Calculated properties

- O<sub>3</sub>PbRu in #11: HSEsol volume 13 Å³ per atom
- Fe<sub>5</sub>NiPt<sub>4</sub> in #123, -1.5% axial strain in the [001] direction: PBEsol volume 13 Å³ per atom
- PbTeWO6 in P3: PET-OMat-S (machine-learned potential) volume 16 Å³ per atom
- β-GeTe, at a pressure of 2 GPa: PBEsol volume 25 Å³ per atom [experimental value: GeTe (Fm-3m) at ambient pressure: volume = 26.81 Å³/atom (diffraction)]
- ordered In<sub>0.5</sub>Al<sub>0.5</sub>As<sub>0.5</sub>Sb<sub>0.5</sub> in #11: PET-OMat-S (machine-learned potential) volume 25 Å³ per atom
- BiKSSe in #10: PBEsol volume 28 Å³ per atom
- ordered PbS<sub>0.4</sub>Se<sub>0.2</sub>Te<sub>0.4</sub> in #107, at a pressure of 2 GPa: PBEsol volume 29 Å³ per atom
- NiO<sub>6</sub>Sc<sub>2</sub>V in #146: MACE-MPA-0 (machine-learned potential) volume 11 Å³ per atom
- Ca<sub>2</sub>O<sub>4</sub>Sn in #55: PBEsol volume 13 Å³ per atom [experimental value: volume = 13.02 Å³/atom (diffraction)]
- Cd<sub>2</sub>O<sub>3</sub>Sn in #164: optPBE-vdW volume 15 Å³ per atom
- Sc2H2ClBr3 in P3m1: r2SCAN+D3(BJ) volume 19 Å³ per atom
- AuGdGe in #194: PBEsol volume 21 Å³ per atom
- Co<sub>4</sub>Cu<sub>3</sub>Ni in #71: PBEsol volume 11 Å³ per atom
- CdPb<sub>4</sub>Te<sub>5</sub> in #139, -2% (001) biaxial strain: GFN1-xTB (tight binding) volume 29 Å³ per atom
- PSe<sub>5</sub>Zr<sub>4</sub> in #12: HSE06 volume 23 Å³ per atom
- Al<sub>3</sub>Ni<sub>2</sub>Pt in #156: PBEsol volume 13 Å³ per atom
- CO<sub>2</sub> in #62, at a pressure of 1 GPa: rev-vdW-DF2 volume 13 Å³ per atom [experimental value: CO2 (Pa-3) at ambient pressure: volume = 14.82 Å³/atom (150 K, diffraction)]
- ordered NbReS<sub>3.5</sub>Te<sub>0.5</sub> in #6, +0.5% axial strain in the [010] direction: rVV10 volume 20 Å³ per atom
- NiS2 in P-3m1: BEEF-vdW volume 17 Å³ per atom [experimental value: NiS2 (Pa-3): volume = 15.24 Å³/atom (135 K, diffraction)]
- CuNi<sub>5</sub>Sb<sub>2</sub> in #160, R3m ordering, 75% unlike pairs: PBEsol volume 13 Å³ per atom
- BiGaSeO6 in P312: SCAN+rVV10 volume 12 Å³ per atom
- PtV<sub>5</sub> in #12: WC volume 13 Å³ per atom
- Sr3Fe2O4Cl2 in I4/mmm: PBEsol volume 15 Å³ per atom
- Hf6Zn4InPb in I4/mmm, +1% biaxial strain in the (001) plane: PBEsol volume 19 Å³ per atom
- O<sub>6</sub>Rb<sub>2</sub>RuSc in #225: MS0 volume 13 Å³ per atom
- NbSe<sub>4</sub>Zr in #10, +1.5% axial strain in the [001] direction: r2SCAN+rVV10 volume 24 Å³ per atom
- ordered SnPbSe<sub>0.5</sub>Te<sub>1.5</sub> in #139: r²SCAN volume 32 Å³ per atom
- Cd<sub>5</sub>HgS<sub>5</sub>Te in #156, at a pressure of 8 GPa: Stillinger-Weber (force field) volume 24 Å³ per atom
- AsCo<sub>2</sub>MgP in #42, Fmm2 configuration: PET-OMat-S (machine-learned potential) volume 14 Å³ per atom
- BrCa<sub>4</sub>ClH<sub>6</sub> in #12: PBEsol volume 14 Å³ per atom
- Cd<sub>2</sub>Co<sub>2</sub>La<sub>4</sub>Zn in #6, +3% (001) biaxial strain: PBEsol volume 24 Å³ per atom
- TaMoCo₃Cu in R3m: HSEsol volume 13 Å³ per atom